DFT results

Q: What does r²SCAN+D4 give for orthorhombic silicon disulfide (+0.8% biaxial strain in the (001) plane) (remark: without LO-TO splitting)?
A: The maximum zone-center phonon frequency (no LO-TO splitting) is 626 cm⁻¹.
Measurements on unstrained SiS2 (bulk chain structure of edge-sharing tetrahedra, Ibam) find a highest zone-centre phonon of 630 cm⁻¹ (Raman).

Q: What does PET-OMAD-S (machine-learned potential) give for HfTa2Si3C6 in P3m1?
A: The heat of formation is -0.01 eV atom⁻¹.

Task: estimate the PBEsol result for Fe2CoPt in Cmmm.
Answer: net magnetization 1.84 μB/atom

Task: estimate the PBE result for InScAl2N4 in P3m1.
Answer: volume per atom 12.9 Å^3/atom

Q: What does EAM (force field) give for Mo3Ni2Al4 in C222 (remark: without LO-TO splitting)?
A: The maximum zone-center phonon frequency (no LO-TO splitting) is 296 cm⁻¹.

Task: estimate the PBE result for ordered GaP0.5As0.5 in P3m1.
Answer: volume per atom 22.2 Å^3/atom

Task: estimate the PBE result for Ti3Hf2C2N3 in R3m (+2.4% biaxial strain in the (0001) plane, other dimensions held).
Answer: average nearest-neighbor distance ⟨d_NN⟩ 2.225 angstrom, shortest Ti–neighbor distance in the first coordination shell 2.183 angstrom and distance from Ti to its farthest first-shell neighbor 2.243 angstrom

Q: What does HSE06@PBE give for GaLu3O6 in R3?
A: The calculated energy gap is 5.54 eV.

Task: estimate the WC result for ordered Hf0.5Zr0.5Se2 in P-4m2.
Answer: volume per atom 23.4 Å^3/atom

Q: What does PBE give for layered LiNiO2 in R-3m (+1.5% biaxial strain in the (0001) plane)?
A: The mean magnitude of the group velocity on the Fermi surface is 1.509 10⁵ m/s, the electron spin polarization in an energy window around E_F is 99.94 %, the maximum local spin moment is 0.767 μ_B, the ΔE vs. the undeformed cell is 3.548 meV/atom and the average in-plane stress (σ_xx + σ_yy)/2 (tensile > 0) is 4.722 GPa.

Q: What does PBEsol give for Co2NiSi6 in I4/mmm (-1.2% biaxial strain in the (001) plane)?
A: The calculated energy gap is 0.00 eV.

Task: estimate the PBE+U result for Pb3HfTi2O9 in P4/mmm.
Answer: electron band mass 0.97 m_0

Task: estimate the PBEsol result for α-quartz-type carbon dioxide (at 2.5 GPa).
Answer: static dielectric constant κ 8.2
Experiment gives CO2 (Pa-3) at ambient pressure a static permittivity of 2.12 (polycrystal, 96% dense, time-domain reflectometry).

Task: estimate the PBE result for CSi2O6 in C222 (at 12 GPa).
Answer: calculated E_g^dir 6.256 eV

Task: estimate the PBE result for Cd2ZnSeTe2 in P3m1 (-0.75% biaxial strain in the (0001) plane).
Answer: volume per atom 31.9 Å^3/atom

Q: What does PBE give for CdZn5S6 in Cm (+1.6% biaxial strain in the (100) plane)?
A: The ΔE vs. the undeformed cell is 3.596 meV/atom and the average in-plane stress (σ_xx + σ_yy)/2 (tensile > 0) is 1.805 GPa.